Calculated properties

InGaAlP₃ [P3m1] by GFN1-xTB (tight binding) => atomic volume 23.2 Å3/atom
GaSc4N5 [I4/m] by PBEsol => compression modulus 212 GPa
W₂MoN₃ [P3m1] by PW91 (remark: doubtful: it includes the strain energy of another functional's geometry) => formation energy -0.37 eV/atom
4H-silver [P6₃/mmc], uniaxial [1-100] strain of +0.75% by EAM (force field) => atomic volume 17.1 Å3/atom [experiment: unstrained Ag (P63/mmc): volume = 18.04 Å³/atom (diffraction)]
tetragonal calcium titanate perovskite by PBE => calculated E_gap 2.28 eV [experiment: CaTiO3 (perovskite): band gap = 3.5 eV (approximate value)]
kalsilite (KAlSiO4) [P63], -2% biaxial strain in the (0001) plane by PBE => atomic volume 14.4 Å3/atom [experiment: unstrained KAlSiO4 (P63): volume = 14.32 Å³/atom (diffraction)]
FeCo₂Ni [P4mm] by PET-OMat-S (machine-learned potential) => formation energy -0.01 eV/atom
YSc₂AlN₄ [I4/mmm], at 6 GPa by HSE06 => calculated E_gap 1.33 eV
Sn₂ZrS₅Se [P3m1], fixed Sn₂PtS₅Se cell by HSE06 => calculated minimum direct band gap 1.793 eV
HgTi₃ [Pm-3m] by LDA => DOS within ~0.2 eV of EF 1.229 states/eV per atom
Y6AlGaN8 [C2/m] by SevenNet-l3i5 (machine-learned potential) => formation energy -1.34 eV/atom
wurtzite Si₀.₅Ge₀.₅ [P6₃mc] by PBEsol => formation energy 0.03 eV/atom